Simulation summary

r²SCAN gives HfNi2P2 [P-3m1] a bulk resistivity at room temperature of 22 μΩ cm. TM predicts that Ta2NbAsN2 [Amm2] has a calculated electronic band gap of 0.0 eV. HSE gives RuWO$_5$ [I4mm, no. 107] (remark: doubtful) a softest optical mode frequency at q = 0 (negative if unstable) of -1061 cm-1. LDA gives thallium(I) orthovanadate [Imm2, no. 44] an average volume per atom of 18 Å3/atom. PET-OMAD-S (machine-learned potential) predicts that LiRhSe$_2$ [R$\bar{3}$m, no. 166] has a G$_{Hill}$ of 24.84 GPa, an isotropic Young's modulus in the Voigt–Reuss–Hill (VRH) scheme of 65.77 GPa, a stiffness matrix element C11 of 130.9 GPa, a stiffness matrix element C12 of 59.46 GPa, a stiffness matrix element C13 of 38.68 GPa and a stiffness matrix element C33 of 66.83 GPa. LDA (VWN) gives TiTa$_2$Nb$_3$ [P4/mmm, no. 123] (keeping the TiTa$_2$Mo$_3$ lattice) a density of states N(E) averaged over approximately E$_F$ ± 0.2 eV of 1.524 states/eV per atom. PET-OMat-S (machine-learned potential) predicts that cobalt digermanide [Pnnm, no. 58] has a softest optical mode frequency at q = 0 (negative if unstable) of 59.60 cm-1. r²SCAN gives SrSnTe2 [R-3m] a unit-cell edge length a of 4.635 Å, a length of lattice vector c of 22.90 Å, a ρ$_{calc}$ of 5.394 g/cm3 and an avg. NN distance r$_{NN}$ of 3.263 Å. LDA predicts that TlCdAsCl6 [P312] has a calculated lowest direct bandgap of 2.939 eV. SevenNet-0 (machine-learned potential) gives Y$_3$RuAu$_2$ [P4/mmm, no. 123] (remark: without LO-TO splitting) a highest optical phonon frequency at Γ of 175 cm-1. HSE predicts that Ag$_3$AuSe$_2$ [R$\bar{3}$m, no. 166] has a ΔE$_f$ of -0.1 eV atom⁻¹. Experiment gives Ag3AuSe2 (I4132) a formation enthalpy of -77 kJ/mol, or -0.133 eV per atom (at 298 K, by galvanic cell measurements). r²SCAN predicts that Cs2RbRhCl6 [Fm-3m] (+1.5% shear strain between [110] and [001]) has an avg. NN distance r$_{NN}$ of 2.715 Å, a d$_{min}$(Rb–first shell) of 3.068 Å and a maximum first-shell bond length around rubidium of 3.068 Å. vdW-DF3-opt1 gives MgYCuZn [F$\bar{4}$3m, no. 216] a ΔE$_f$ of -0.3 eV atom⁻¹. r²SCAN predicts that Bi$_2$AlO$_4$F [C2/m, no. 12] has a reciprocal of the direction-averaged inverse hole effective mass of 0.999 mₑ. GGA-PBEsol gives KAlS$_2$ [P$\bar{4}$m2, no. 115] (remark: doubtful: the cell is unstable against strain in DFT) a stiffness matrix element C11 of 83.01 GPa, a stiffness matrix element C12 of 5.95 GPa, a stiffness matrix element C13 of 27.99 GPa, a stiffness matrix element C33 of 92.03 GPa and a stiffness matrix element C44 of -22.85 GPa. GGA-PBEsol gives Sc4HfZrCo6 [I4/mmm] a density of states N(E) averaged over approximately E$_F$ ± 0.4 eV of 0.616 states/eV per atom, a spin polarization near E$_F$ of 14.58 %, a G$_{Hill}$ of 62.44 GPa, an isotropic Young's modulus in the Voigt–Reuss–Hill (VRH) scheme of 162.2 GPa, a highest zone-center phonon frequency of the computed cell of 297.0 cm-1 and a maximum spin magnetic moment on a single atom of 0.592 μB. HSE predicts that LiNa$_2$AgI$_4$ [I$\bar{4}$2m, no. 121] has a calculated electronic band gap of 4.1 eV. GGA-PBEsol gives La2NiGaC [P4/mmm] a ΔE$_f$ of -0.3 eV atom⁻¹. PET-OMat-S (machine-learned potential) predicts that CuPbAsO$_4$ [P$\bar{1}$, no. 2] has an average volume per atom of 17 Å3/atom. HSE predicts that lithium metathiogermanate [Imm2, no. 44] has a calculated lowest direct bandgap of 2.379 eV. DD-RSH-CAM gives Zr$_3$S$_2$Se$_4$ [R3, no. 146] (under uniaxial strain of +2% in the [0001] direction) a calculated electronic band gap of 1.3 eV. LDA gives C15 ZrCo$_2$ [Fd$\bar{3}$m, no. 227] a density of states N(E) averaged over approximately E$_F$ ± 0.2 eV of 1.173 states/eV per atom. GGA-PBEsol predicts that YIn$_2$GaN$_4$ [P$\bar{4}$2m, no. 111] (remark: doubtful) has an average high-frequency dielectric constant of 7.625 and a directionally averaged long-wavelength refractive index of 2.761. r2SCAN+D3(BJ) predicts that Sb$_4$S$_5$ [P2$_1$, no. 4] (pressure: 2 GPa) has a softest optical mode frequency at q = 0 (negative if unstable) of 30.01 cm-1.